When BaMn$_2$PAs in #107 is calculated with r2SCAN, the calculated energy gap is 0.00 eV.

When TiPt$_5$P in #123 (+3% (001) biaxial strain) is calculated with OFR2, the mean density of states in a window of roughly ±0.2 eV centred on E$_F$ is 0.666 states/eV per atom, the strain energy is 24.20 meV atom⁻¹ and the mean in-plane stress σ$_∥$ (positive = tensile) is 8.088 GPa.

As measured, Cu2CdSnSe4 (I-42m) has a volume of 24.26 Å³/atom (diffraction). We ran PET-OMAD-S (machine-learned potential) on copper cadmium tin selenide (Cu$_2$CdSnSe$_4$) in #40 and found that its average volume per atom is 24.0 A^3/atom.

We ran LDA on Ti$_2$Nb$_2$WRu$_3$ in #99 (P4mm atomic arrangement with 33% mixed pairs) (remark: doubtful: it includes the strain energy of another functional's geometry) and found that its relative energy vs. the P4mm ordering with 17% heteroatomic pairs is -11.76 meV atom⁻¹.